First-principles data

Hf4AlP in I422 was studied in r²SCAN+rVV10, where its density equals 11.49 g cm⁻³, its formation energy with respect to competing phases equals -16 meV atom⁻¹, its cohesive energy of the solid equals 6.44 eV/atom and its density of states at the Fermi energy equals 0.33 per eV per atom.
ilmenite NaBiO3(01-12) surface was studied in HSE06, as a correction to r²SCAN+rVV10, where its HSE06 ionization potential equals 8.11 eV and its HSE06 electron affinity equals 5.42 eV.
BaZrTe3 in Pnma, no. 62 was studied in r²SCAN+rVV10, where its Debye-averaged speed of sound equals 2.07 km s⁻¹, its fastest elastic wave speed in any crystal direction equals 3.60 km s⁻¹, its minimum acoustic velocity v_min over all propagation directions equals 1.39 km s⁻¹, its polycrystalline acoustic impedance equals 20.1 MRayl and its minimum lattice thermal conductivity at 300 K (Cahill model) equals 0.37 W/mK.
Within r²SCAN+rVV10, Y4SiS3 in I4/mmm, no. 139 is found to have a V/N of 22.0 Å³ per atom.
defect chalcopyrite HgGa2S4 was studied in a fit to the RPA's screening (on r²SCAN's bands), where its screening parameter equals 1.25 Å⁻¹.
Within r2SCAN, Ca4TiN4 in P-1 is found to have a V/N of 15.7 Å³ per atom. When it is measured, the volume is 15.77 Å³/atom (diffraction).
Within r2SCAN, Rh18Zn11B8 in P4/mbm, no. 127 is found to have a formation energy per atom of -0.47 eV/atom.
Within r²SCAN+U, Ni2FeO2(BO3) in Pbam is found to have a bulk modulus of 191 GPa.
CaLa2SnO6 in R-3, no. 148 was studied in G0W0 from r²SCAN (with r²SCAN's spin-orbit coupling added), where its calculated lowest direct energy gap at the G0W0 level including spin–orbit interaction equals 7.06 eV and its calculated difference between the direct and fundamental band gaps (G0W0+SOC) equals 0.33 eV.
Sr2AgO3 in Immm, no. 71 was studied in r2SCAN, where its shear modulus G equals 51 GPa and its Young's modulus equals 130 GPa.
Within r²SCAN+U, BiZnVO5 in P21/c, no. 14 is found to have a calculated energy gap of 3.30 eV.
X2-Sc2SiO5 was studied in r2SCAN, where its ε_s equals 13.3.
Ni7GaAs2 in I4/mmm was studied in r2SCAN, where its net magnetic moment μ equals 0.00 Bohr magnetons per atom.
MgV4O10 in P21/m, no. 11 was studied in r2SCAN, where its bulk modulus equals 77 GPa.
Within r²SCAN+D4, 1T-HfSe2 is found to have an exfoliation energy per unit area of 13.8 meV Å⁻².
Eu2H5 in I41/amd, no. 141 was studied in r2SCAN, where its density equals 6.33 g cm⁻³, its formation energy with respect to competing phases equals -4 meV atom⁻¹, its cohesive energy of the solid equals 2.91 eV/atom and its density of states at the Fermi energy equals 0.84 per eV per atom.
Within r²SCAN+rVV10, CaYBiS4 in P2/m, no. 10 is found to have a V/N of 25.4 Å³ per atom.
SrTiTeO6 in P312 was studied in HSE06, where its calculated minimum direct band gap equals 4.49 eV.
Within r²SCAN+rVV10, C_{i} in Y3As2Te in P-3m1, no. 164 (remark: sensitive to the k-mesh) is found to have an E_bind (single C interstitial) of -2.62 eV.
ZrAuZn4 in P6/mmm was studied in r2SCAN, where its shear modulus G equals 46 GPa and its Young's modulus equals 123 GPa.
Within r2SCAN, Ba2MoO4 in I4/mmm, no. 139 is found to have a bulk modulus of 125 GPa.
Within HSE06, Cs3In2Cl9 in R-3c is found to have a V/N of 33.0 Å³ per atom. When it is measured, the volume is 30.47 Å³/atom (diffraction).
ScTa2O6 in P321, no. 150 was studied in r2SCAN, where its maximum on-site magnetic moment equals 0.21 μ_B, its magnetic polarization J equals 0.11 T, its abs((N_↑ − N_↓)/(N_↑ + N_↓)) at E_F equals 62 % and its lowest energy among non-FM spin configurations, referenced to FM equals 5 meV per magnetic atom.
Within r²SCAN+rVV10, Sc2(SeO3)3 in P63/m is found to have a net magnetic moment μ of 0.00 Bohr magnetons per atom.
Within HSE06, La7YAl8O24 in Pm-3m, no. 221 is found to have a calculated band gap with SOC of 4.80 eV, a density of 6.46 g cm⁻³ and a formation energy with respect to competing phases of 23 meV atom⁻¹.
Ba3Bi5 in Fdd2, no. 43 was studied in r2SCAN, where its density equals 7.63 g cm⁻³, its formation energy with respect to competing phases equals -1 meV atom⁻¹, its cohesive energy of the solid equals 3.08 eV/atom and its density of states at the Fermi energy equals 0.39 per eV per atom.
Ba8AgTa7O16N8 in P4mm, no. 99 was studied in r2SCAN, where its V/N equals 14.3 Å³ per atom.
NdCo2Ge2 in I4/mmm, no. 139 was studied in r2SCAN, where its V/N equals 16.6 Å³ per atom.
Pr2Mn4Co13 in P1, no. 1 (NM calculation) was studied in r2SCAN, where its density equals 9.03 g cm⁻³ and its density of states at the Fermi energy equals 1.688 per eV per atom.
Within r2SCAN, neutral V_{C} in TbCoC2 in Amm2, no. 38 (carbon chemical potential at its upper limit) is found to have an E_f of 1.66 eV.
Y4Ga2O(120) surface in P21/m, no. 11 was studied in r2SCAN, where its γ_surf equals 1.05 J/m².
Ag3TaSe2S2(001) surface in C2, no. 5 (atoms: as cut) was studied in r²SCAN+rVV10, where its VBM depth below vacuum (semi-local functional) equals 4.83 eV and its electron affinity at the semilocal level equals 3.67 eV.